Compound  Space group  Case  Functional  Remark  Result  measured
MoCo4Al5  P4/mmm  -2% biaxial strain in the (100) plane  DFT-PBEsol  doubtful: the average over energy may be far from the value at the Fermi level itself, and can even change the other way  density of states within about 0.2 eV of the Fermi level 0.610 states/eV per atom  -
Nb2AgO6  P-1  -  PET-OMat-S (machine-learned potential)  -  bulk modulus 97 GPa  -
TiNb3W3Al  R3  -  DFT (r2SCAN)  -  volume 16.6 Å³/atom  -
Pd3InSn2  P4mm  -  rev-vdW-DF2  -  formation energy -0.39 eV/atom  -
C14H14Cl2N2OZn  P-1  -  MACE-MPA-0 (machine-learned potential)  doubtful: it includes the strain energy of another functional's geometry  formation energy -0.31 eV/atom  -
tetragonal dimolybdenum nitride  -  +1.6% uniaxial strain along [110]  DFT (r2SCAN)  -  volume 12.1 Å³/atom  unstrained Mo2N (I41/amd): volume 11.76 Å³/atom (diffraction)
MoFe2Pt  I-4m2  -  DFT (r2SCAN)  doubtful  magnetic moment 0.97 μB/atom  -
Mo3Co4Sn2  P-3m1  +1.12% shear strain between [1-100] and [0001]  DFT (r2SCAN)  -  magnetic moment 0.81 μB/atom  -
Nb4W2RhCu  R-3m  -  SevenNet-0 (machine-learned potential)  -  volume 16.4 Å³/atom  -
AgSn4  Ccce  -  SevenNet-l3i5 (machine-learned potential)  -  formation energy 0.02 eV/atom  -
CuMnO2  P-1  +1% biaxial strain in the (001) plane  DFT-PBEsol  -  volume 11.3 Å³/atom  unstrained CuMnO2 (C2/m): volume 11.38 Å³/atom (diffraction)
orthorhombic perovskite ScVO3  -  +0.5% uniaxial strain along [010]  hybrid DFT (HSE06)  -  largest spin moment on one atom 1.615 μB  -